DFT results

- SrGe2O5 (Pbam): HSE06 volume 11.6 Å³/atom
- TiBr2 (P63/mmc): r²SCAN+D4 volume 24.3 Å³/atom
- SnBrF (Pnma): r²SCAN volume 27.3 Å³/atom
- Cu2BaO (P4/nmm): r²SCAN volume 17.6 Å³/atom
- NbCaO2N (Pmc21): r²SCAN volume 12.4 Å³/atom
- higher manganese silicide Mn4Si7: r²SCAN volume 11.7 Å³/atom; vs experiment: volume = 12.12 Å³/atom (diffraction)
- Cs2TeSeS (Cc): r²SCAN+rVV10 volume 37.0 Å³/atom
- RuZrPo (F-43m): r²SCAN volume 22.1 Å³/atom
- Si4P4SeS (Cm): r²SCAN volume 20.8 Å³/atom
- Mg2NiBeGe2 (P-4m2): r²SCAN volume 15.3 Å³/atom
- Mg3B4O (R3m): r²SCAN volume 9.9 Å³/atom
- CeCmO4 (P21/m): r²SCAN volume 12.6 Å³/atom
- Hf2Sn4Ta2O13 (C2221): r²SCAN volume 14.5 Å³/atom
- In3GaSb4 (P-43m): r²SCAN+rVV10 volume 33.0 Å³/atom
- Zr14Al3Ca2N19 (P3m1): r²SCAN volume 12.1 Å³/atom
- ZrMn2Rb6O2F10 (I4/mmm): r²SCAN+U+rVV10 volume 17.3 Å³/atom
- rhombohedral BN: optB86b-vdW volume 8.9 Å³/atom; vs experiment: BN (F-43m): volume = 5.91 Å³/atom (diffraction)
- Ge2IrReS2 (Pm): r²SCAN+rVV10 volume 16.2 Å³/atom
- SnRu3W5Ti (P4/nmm): r²SCAN volume 15.5 Å³/atom
- ZnIr5NiLi3 (P1): r²SCAN volume 13.2 Å³/atom
- Ca3Al6N8 (Pbam): r²SCAN volume 12.3 Å³/atom
- Al5CuMo2 (P-4m2): revTPSS volume 14.3 Å³/atom
- LuIrSi3 (I4mm): r²SCAN volume 16.6 Å³/atom
- SnHgCs2Te4 (I-42m): r²SCAN volume 40.6 Å³/atom
- HgCuZr2Hf2 (P4/mmm): r²SCAN volume 20.4 Å³/atom
- Sn3CoF3 (Im-3): r²SCAN+rVV10 volume 16.7 Å³/atom
- Sc3PbTe6 (R-3): r²SCAN volume 34.1 Å³/atom
- In3ScS6 (R3): r²SCAN volume 22.1 Å³/atom
- wurtzite BAs (P63mc): HSE06+D3 volume 13.2 Å³/atom; vs experiment: BAs (F-43m): volume = 13.63 Å³/atom (diffraction)
- MgSiAs2 (P-4m2): r²SCAN volume 23.3 Å³/atom
- Pd5Zn2In2 (P-3m1): r²SCAN volume 15.7 Å³/atom
- In3Cd7Rb4Sb13 (R3m): r²SCAN+rVV10 volume 33.0 Å³/atom